formula & symmetry & system & theory & result & experiment \\
\hline
SiO$_2$ & P2$_1$/c, monoclinic & - & DFT-PBEsol & volume 16.4 Å³/atom & SiO2 (P3221): volume = 12.56 Å³/atom (diffraction) \\
CrMo$_3$ & Fm$\bar{3}$m, cubic & external pressure of 5 GPa & vdW-DF2 & calculated E$_g$ 0.00 eV & - \\